Calculated properties

hybrid DFT (HSE06) predicts that ScInGe2O7 (C2) has a calculated Eg of 4.46 eV.
DFT (PBE) predicts that a (001) film of ZrNi (about 8 Å thick, with Si for the outermost Ni) has a calculated Eg of 0.00 eV.
rev-vdW-DF2 gives a hexagonal molybdenum monophosphide(11-20) slab (8.0-Å-thick slab) a calculated Eg of 0.00 eV. Experiment gives bulk MoP (P-6m2) a band gap of 0 eV (a metal, no gap).
DFT (PBEsol) gives the (010) face of cobalt monoboride (CoB) (Cmcm) (7.1-Å-thick slab) a calculated Eg of 0.00 eV. Measurements on bulk CoB (Pnma) find a band gap of 0 eV (a metal, no gap).
DFT (PBE) predicts that a CuAl2(001) slab (P2/m) (19.6-Å-thick slab) has a calculated Eg of 0.00 eV. In experiments on bulk CuAl2 (CuAl2 type, I4/mcm), the band gap is 0 eV (a metal, no gap).
DFT (PBE) predicts that the (11-20) face of kotulskite (palladium monotelluride) (6.3-Å-thick slab) has a calculated Eg of 0.00 eV. As measured, bulk PdTe (P63/mmc) has a band gap of 0 eV (a metal, no gap).
DFT-LDA predicts that a W3GeSi5(010) slab (Fmm2) (6.9-Å-thick slab) has a calculated Eg of 0.00 eV.
GLLB-SC predicts that ordered Cd0.5Zn0.5Te (P3m1) has a calculated Eg of 1.20 eV.
DFT (PBE) predicts that MgNa2SiO4 (Pc) has a calculated Eg of 3.78 eV.
DFT (PBE) gives an IrLaSi3(100) slab (I4mm) (6.4-Å-thick slab) a calculated Eg of 0.00 eV. In experiments on bulk IrLaSi3 (I4mm), the band gap is 0 eV (a metal, no gap).
HSE06@PBE predicts that a w-boron nitride(10-10) slab (13.2-Å-thick slab) has a calculated Eg of 5.31 eV. Measurements on bulk BN (phase not stated) find a band gap of 6.4 eV (300 K, indirect).
DFT (PBE) gives the (001) surface of rutile HfO2 (P42/mnm) (6.4 Å film) a calculated Eg of 4.32 eV. Experimentally, bulk HfO2 (phase not stated) has a band gap of 5.93 eV.